DFT results

* C4H10N4O2 in P21/c, no. 14: rVV10 atomic volume 8.0 Å3/atom [measured: volume 8.16 Å³/atom (173 K, diffraction)]